First-principles data

r²SCAN0 run on bcc wolfram finished: lattice constant a = 3.157 Å; vs observed: a = 3.17 Å (bcc)
HSE06, corrected for spin-orbit coupling run on Tl2Hg3Se4 (C2/c) finished: calculated band gap = 2.02 eV; vs observed: optical gap = 1.57 eV (at an unstated temperature)
QSGW with the vertex run on CsCl-type CsBr (Pm-3m), on the r2SCAN+rVV10 structure finished: calculated least direct gap = 7.57 eV; vs observed: band gap = 7.3 eV
r²SCAN run on bromargyrite (silver monobromide) finished: elastic constant C11 = 66.5 GPa, elastic constant C12 = 34.8 GPa, elastic constant C13 = 34.8 GPa, elastic constant C33 = 66.5 GPa, elastic constant C44 = 7.4 GPa, elastic constant C66 = 7.4 GPa; vs observed: C11 = 56 GPa (single crystal, 298 K), C12 = 33 GPa (single crystal, 293 K, ultrasonic), C44 = 7.2 GPa (bromyrite, single crystal, 299 K)
B3LYP run on KTP-type thallium titanyl phosphate finished: lattice constant a = 13.109 Å, lattice constant b = 6.570 Å, lattice constant c = 10.654 Å; vs observed: a = 12.906, b = 6.468, c = 10.519 Å (293 K, diffraction, on the paper's own axes)
HSE06 run on chalcopyrite cadmium silicon diarsenide (I-42d) finished: lattice constant a = 5.911 Å, lattice constant c = 10.978 Å; vs observed: a = 5.884, c = 10.882 Å (chalcopyrite, 298 K)
optB86b-vdW run on indium trichloride (C2/m) finished: lattice constant a = 6.434 Å, lattice constant b = 11.132 Å, lattice constant c = 6.295 Å, cell angle β = 109.54 degrees; vs observed: a = 6.415, b = 11.09, c = 6.292 Å (229.99 K, X-ray diffraction, on the paper's own axes)
vdW-DF3-opt2 run on osmium (P6_3/mmc) finished: lattice constant a = 2.744 Å, lattice constant c = 4.330 Å; vs observed: a = 2.724, c = 4.314 Å (hcp)